DFT results

Compound	Space group	System	Theory	Remark	Result	lab value
orthorhombic Ti-Ta-Mo compound TiTaMo<sub>2</sub>	Imm2, orthorhombic	-	PET-OMAD-S (machine-learned potential)	-	formation enthalpy -0.2 eV/atom	-
monoclinic ordered In<sub>0.75</sub>Ga<sub>0.25</sub>S	Cm, monoclinic	free-standing 2D crystal, 2 ML	PBE+D3(BJ)	doubtful	E<sub>vac</sub> − E<sub>CBM</sub> 4.8 eV	-
cubic ordered LiBr<sub>0.25</sub>Cl<sub>0.75</sub>	Pm-3m, cubic	-	PBE	doubtful	directionally averaged hole effective mass (harmonic mean) 1.316 m_e	-
marcasite-type RuAs2	Pnnm	(010) surface, 12.3 Å film	PBE	-	theoretical energy gap 0.3 eV	bulk RuAs2 (Pnnm): band gap 0.69 eV (powder, temperature-dependent resistivity)
hexagonal C<sub>2</sub>SiW(11-20) slab	P6<sub>3</sub>mc, hexagonal	film thickness 4.7 Å	PBE	-	average DOS within approximately ±0.2 eV of the Fermi level 0.329 states/eV per atom	-
monoclinic N<sub>2</sub>OSiTi	Cc, monoclinic	neutral missing N atom (next to 2 Si and 1 Ti), supercell size: 30 atoms	vdW-DF-C09	-	theoretical widest band gap in the vicinity of the Fermi level 1.622 eV; theoretical energy of the lowest unoccupied state relative to the highest occupied state 0.144 eV	-
monoclinic ordered PbSe<sub>0.6</sub>Te<sub>0.4</sub>(1 1 0) slab	C2/m, monoclinic	film thickness 8.3 Å	PBE	doubtful: it includes the strain energy of another functional's geometry	specific surface energy 0.3 J/m^2	-
tetragonal ordered Ga<sub>0.5</sub>Al<sub>0.5</sub>P	P-4m2, tetragonal	Ge substitutional on Ga, site fraction 1/8	MACE-MPA-0 (machine-learned potential)	-	ΔE<sub>sub</sub> 1.2 eV	-
monoclinic indium gallium aluminum phosphide (In<sub>2</sub>GaAl<sub>2</sub>P<sub>5</sub>)	Cm, monoclinic	neutral missing In atom (site 2 of 2), supercell size: 30 atoms	WC	-	theoretical widest band gap in the vicinity of the Fermi level 0.388 eV; theoretical energy of the lowest unoccupied state relative to the highest occupied state 0.000 eV	-
hexagonal beryllium fluoride (BeF<sub>2</sub>)	P6<sub>2</sub>22, hexagonal	-	SCAN	doubtful: it includes the strain energy of another functional's geometry	formation enthalpy -3.5 eV/atom	BeF2 (phase not stated): formation enthalpy -1014 kJ/mol, or -3.503 eV/atom (298 K)
rhombohedral O<sub>6</sub>TeY<sub>2</sub>	R-3, rhombohedral	neutral Te interstitial, 36-atom supercell, elemental reference states	PBE	doubtful: it includes the strain energy of another functional's geometry	formation energy 2.4 eV	-
tetragonal ordered In<sub>0.5</sub>Al<sub>0.5</sub>N	I-42d, tetragonal	neutral missing In atom, supercell size: 32 atoms	PBEsol	doubtful: the cell, or its vacuum, may be too small for this result	average displacement of first-nearest-neighbor atoms away from the defect site 0.344 Å; maximum host-atom displacement 0.348 Å	-